DFT results

HSEsol predicts that KCl (muriate of potash) has a calculated energy band gap of 6.5 eV. Experiment gives KCl (Fm-3m) a band gap of 8.5 eV.
r2SCANh predicts that KI (Fm-3m) has an ε(0) of 5. Experiment gives it a static permittivity of 4.94 (at 1 MHz).
PBEsol-1/2 predicts that triclinic cupric tungstate (on the r2SCAN structure) has a calculated E_g^dir of 0.68 eV.
r2SCAN+rVV10 gives Cs2MgGe3Se8 (P212121) a calculated energy band gap of 1.9 eV. When Cs2MgGe3Se8 (P212121) is measured, the band gap is 2.04 eV (orthorhombic).
optB86b-vdW gives sperrylite (platinum diarsenide) a C33 of 305 GPa, a C44 of 70.1 GPa and a C66 of 70.1 GPa.
revPBE+D3 gives γ-copper monoiodide (F-43m) a rigidity modulus μ of the isotropic aggregate of 13.5 GPa, an isotropic Young's modulus of 37.0 GPa, an isotropic Poisson's ratio of 0.373, a C11 of 58.2 GPa, a C12 of 43.5 GPa and a C13 of 43.5 GPa. When it is measured, the C11 is 45.1 GPa (sphalerite) and the C12 is 30.7 GPa (sphalerite).
BEEF-vdW, with its ensemble's spread gives Tl2Te (thallous telluride) (C2/c) an E_f of -0.3 eV per atom. Experiment gives Tl2Te (C2/c) a formation enthalpy of -19.2 kcal/mol (298 K).
PBEsol predicts that ZrSiS (zirconium silicon sulfide) (P4/nmm) has a rigidity modulus μ of the isotropic aggregate of 97.1 GPa, an isotropic Young's modulus of 237 GPa, an isotropic Poisson's ratio of 0.220, a C11 of 273 GPa, a C12 of 83.5 GPa and a C13 of 82.5 GPa.
TASK predicts that TlPbI3 (thallium lead triiodide) (Cmcm) (on the r2SCAN+rVV10 structure) has a calculated E_g^dir of 3.40 eV. Experimentally, it has a band gap of 2.23 eV (powder, 295 K, diffuse reflectance).
MS2 gives CsLu7S11 (Cmce) a cell parameter a of 15.241 Å, a cell parameter along the b axis of 13.304 Å and a c-axis lattice parameter of 18.729 Å. Measurements on it find a = 15.228, b = 13.357, c = 18.777 Å (293 K, diffraction, on the paper's own axes).
r2SCAN predicts that omeiite (OsAs2) (Pnnm) has an E_coh of 4.90 eV per atom.
vdW-DF2 gives NaB15 (Imma) a cell parameter a of 5.871 Å, a cell parameter along the b axis of 10.301 Å and a c-axis lattice parameter of 8.545 Å. In experiments on it, a = 5.847, b = 10.298, c = 8.415 Å (diffraction, on the paper's own axes).